DFT results

With HSE06+D3, we obtain for Ga₂Ru (Fddd) a computed band gap of 0.60 eV. When Ga2Ru (Fddd) is measured, the band gap is 0.36 eV (polycrystal, 95% dense, Arrhenius fit of resistivity above 500 K).